DFT results

Sr₂NiCuSb₂ (P6̄m2), Al substituting for Ni, site fraction 1/4 | DFT-HSE06 (remark: doubtful) | electronic DOS in a window of about ±0.4 eV centered on the Fermi energy: 0.184 states/eV per atom
MoRuGe₄ (P2₁/m) | OFR2 | electronic DOS in a window of about ±0.4 eV centered on the Fermi energy: 0.410 states/eV per atom
TiPt, (110)-oriented slab, thickness t ≈ 8 Å | DFT-r2SCAN | work function Φ: 4.3 eV
HfTaSSe₃ (P3m1), neutral Hf-site vacancy, supercell size: 24 atoms | rVV10 | electronic DOS in a window of about ±0.4 eV centered on the Fermi energy: 0.653 states/eV per atom
MoCu₃Te₄ (P4̄3m), I substituting for Te, site fraction 1/16 | DFT-HSE06 | substitution energy: 0.7 eV
Hf₄CuGa(101) surface (P4/mcc), film thickness 4.0 Å | BEEF-vdW | electronic DOS in a window of about ±0.2 eV centered on the Fermi energy: 1.101 states/eV per atom
MgIr₂Sn₂ (P3̄m1) | PET-OMat-S (machine-learned potential) | elastic constant C44: 50.90 GPa | ν (Hill average): 0.309 | longitudinal wave speed cL in a polycrystal: 4.104 km/s | polycrystalline shear wave velocity: 2.157 km/s | Debye temperature (elastic): 267.5 K
AgTaCl₆ (R3̄), Ni substituting for Ag, site fraction 1/4 | N12 | substitution energy: 0.7 eV
2H-SnS2 (P-3m1), Sc substituting for Sn, 1 in 9 | r²SCAN+D3(BJ) | length of lattice vector a: 3.681 angstrom | cell length c: 5.736 angstrom | mean distance between the dopant and its 6 nearest neighbours: 2.589 angstrom | relative change in mean atomic volume: -2.518 %
Mg3BN3 (P4/mmm) | DFT-PBEsol | average volume per atom: 11 Å^3/atom [experimental value: Mg3BN3 (P63/mmc): volume 12.46 Å³/atom (diffraction)]
BaMgAu2Al2 (P-3m1), (11-20) surface, 4.5 Å film | DFT-PBEsol | electronic DOS in a window of about ±0.2 eV centered on the Fermi energy: 0.664 states/eV per atom
PtCu₃ (C2/m), neutral Cu-site vacancy (site 3 of 3), supercell size: 32 atoms | SOGGA | electronic DOS in a window of about ±0.4 eV centered on the Fermi energy: 0.376 states/eV per atom